Computed values

Task: estimate the vdW-DF-cx result for Ga2BPAs2 (Imm2).
Answer: hole mass (harmonic mean over directions) 0.172 m_e

Q: What does rev-vdW-DF2 give for Pb5GeO8 (P-1) (+1% biaxial strain in the (001) plane) (remark: doubtful)?
A: The hole mass (harmonic mean over directions) is 1.790 m_e.

Q: What does AM05 give for In$_2$PbMo$_2$O$_8$ (R$\bar{3}$m)?
A: The hole mass (harmonic mean over directions) is 1.377 m_e.

Q: What does r2SCAN give for Cs$_2$SnPbSe$_6$ (P1) (-1% biaxial strain parallel to (001))?
A: The hole mass (harmonic mean over directions) is 1.814 m_e.

Task: estimate the SOGGA11 result for C$_6$H$_{14}$N$_4$O$_4$Te$_2$ (P$\bar{1}$) (remark: doubtful).
Answer: hole mass (harmonic mean over directions) 1.855 m_e

Q: What does r²SCAN+D3(BJ) give for C$_5$H$_8$NO$_3$PS (P2$_1$/c) (at 1.5 gigapascals) (remark: doubtful: two programs disagree under rVV10)?
A: The hole mass (harmonic mean over directions) is 4.091 m_e.

Q: What does r2SCAN give for La$_4$SeS$_3$O$_4$ (Cm) (at 2 gigapascals) (remark: doubtful)?
A: The hole mass (harmonic mean over directions) is 0.848 m_e.

Task: estimate the vdW-DF3-opt2 result for C$_7$H$_7$ClN$_2$O (P$\bar{1}$) (remark: doubtful).
Answer: hole mass (harmonic mean over directions) 4.191 m_e

Q: What does r²SCAN+D3(BJ) give for C$_{16}$H$_{24}$Br$_4$CuN$_2$ (C2) (fixed C$_{16}$H$_{24}$Cl$_4$CuN$_2$ cell) (remark: doubtful)?
A: The hole mass (harmonic mean over directions) is 4.519 m_e.

Task: estimate the r2SCAN result for SrTaNO2 (Pmc21) (-2% uniaxial strain along [010]) (remark: doubtful).
Answer: hole mass (harmonic mean over directions) 0.763 m_e

Q: What does r2SCAN give for Sr$_{12}$Si$_3$GeO$_4$ (Pm) (+1.5% axial strain in the [001] direction)?
A: The hole mass (harmonic mean over directions) is 0.201 m_e, the energy relative to the unstrained cell is 1.222 meV/atom and the uniaxial stress, positive in tension is 1.061 GPa.

Q: What does PBEsol give for α-boron trioxide (P3$_1$21) (+3% axial strain in the [0001] direction) (remark: doubtful)?
A: The hole mass (harmonic mean over directions) is 3.523 m_e.

Q: What does r2SCAN give for KFeSe2 (C2/c) (-0.75% biaxial strain in the (001) plane)?
A: The hole mass (harmonic mean over directions) is 1.036 m_e, the largest spin moment on one atom is 3.371 μB, the energy relative to the unstrained cell is 0.457 meV/atom and the mean in-plane stress, positive in tension is -0.284 GPa.
Experimentally, unstrained KFeSe2 (C2/c) has an ordered moment of 3 μB (powder, for Fe, neutron diffraction).

Task: estimate the HISS result for ScMnCl$_5$ (C2/c).
Answer: hole mass (harmonic mean over directions) 1.991 m_e and largest spin moment on one atom 4.550 μB

Task: estimate the LDA result for Cd2ZnS2Se (P3m1) (at 6 GPa).
Answer: hole mass (harmonic mean over directions) 0.294 m_e

Q: What does mTASK give for SnMoS$_4$ (Cm) (remark: doubtful: the gap is so narrow that the bands may be inverted)?
A: The hole mass (harmonic mean over directions) is 0.791 m_e.

Task: estimate the LDA result for YNiSb (F-43m) (+0.8% biaxial strain in the (001) plane) (remark: doubtful: the gap is so narrow that the bands may be inverted).
Answer: hole mass (harmonic mean over directions) 0.270 m_e

Task: estimate the r2SCAN result for Mg$_2$Zn$_3$O$_5$ (Imm2) (-4.5% biaxial strain parallel to (001)) (remark: doubtful).
Answer: hole mass (harmonic mean over directions) 0.937 m_e

Q: What does PBEsol give for CsRbH$_2$Cl$_4$ (I422) (at 1 gigapascals)?
A: The hole mass (harmonic mean over directions) is 1.191 m_e.

Q: What does r2SCAN give for CaPtP$_6$ (C2/m)?
A: The hole mass (harmonic mean over directions) is 0.430 m_e, the shear modulus (Hill average) is 28.02 GPa, the Young's modulus (Hill average) is 71.21 GPa, the Poisson's ratio (Hill average) is 0.271 and the longitudinal speed of sound in a polycrystal is 4.610 km/s.

Task: estimate the HSE06+D3(BJ) result for C$_5$H$_5$NO$_3$ (P$\bar{1}$) (remark: doubtful).
Answer: hole mass (harmonic mean over directions) 4.716 m_e

Task: estimate the r2SCAN result for K$_2$BaTa$_2$O$_7$ (I4/mmm).
Answer: hole mass (harmonic mean over directions) 1.690 m_e

Q: What does LDA give for In$_7$AlP$_8$ (Amm2)?
A: The hole mass (harmonic mean over directions) is 0.130 m_e.

Task: estimate the BEEF-vdW result for Li2ZnGeS4 (Aem2) (remark: doubtful).
Answer: hole mass (harmonic mean over directions) 0.728 m_e